Calculated properties

formula & symmetry & system & theory & remark & result & experiment \\
\hline
cubic ruthenium aluminide (RuAl) & P2$_1$3, no. 198 & keeping the RuSi lattice & DFT (PBE) & - & density of states N(E) averaged over approximately E$_F$ ± 0.2 eV 0.679 states/eV per atom & - \\
RuFeCoSi & F-43m & - & DFT-LDA & - & magnetization M 1.06 μB per atom & saturation moment per atom = 1.2 μB (5 K, isothermal magnetisation) \\
Si5C3Ge2 & R3m & at 1.5 GPa & DFT (PBEsol) & - & density of states N(E) averaged over approximately E$_F$ ± 0.2 eV 0.223 states/eV per atom & - \\
hexagonal HfZr$_5$N$_6$ & P$\bar{6}$m2, no. 187 & - & PET-OMat-S (machine-learned potential) & - & E$_f$ -1.77 eV atom⁻¹ & - \\
orthorhombic MnFePtNi & Pmmm, no. 47 & +3% [001] uniaxial strain & DFT (PBEsol) & - & magnetization M 0.00 μB per atom & - \\
rhombohedral EuAu$_3$Al$_7$ & R$\bar{3}$c, no. 167 & - & PBE+U & - & atomic volume 18.7 A^3/atom & - \\
orthorhombic MoRu$_2$IrO$_8$ & Imm2, no. 44 & at 10 gigapascals & PBEsol+U & - & density of states N(E) averaged over approximately E$_F$ ± 0.4 eV 0.422 states/eV per atom & - \\
trigonal ordered GaP$_{0.5}$As$_{0.5}$ & P3m1, no. 156 & at 3 gigapascals & CHGNet 0.3.0 (machine-learned potential) & without LO-TO splitting & highest phonon wavenumber at q = 0 (without LO–TO splitting) 291 cm⁻¹ & - \\
trigonal WZrS$_3$Se & P3m1, no. 156 & -2.4% equibiaxial strain in (0001) & DFT-LDA & doubtful & density of states N(E) averaged over approximately E$_F$ ± 0.2 eV 0.183 states/eV per atom & - \\
rhombohedral ordered Sn$_{0.3}$Si$_{0.7}$ & R3m, no. 160 & -1.6% equibiaxial strain in (0001) & DFT-LDA & - & atomic volume 22.7 A^3/atom & - \\
KBa4Sb3O & I4/mcm & -1% uniaxial strain along [001] & PW91 & - & calculated energy gap 1.09 eV & - \\
alpha-zirconium & - & - & DFT (PBE) & without LO-TO splitting & highest phonon wavenumber at q = 0 (without LO–TO splitting) 149 cm⁻¹ & - \\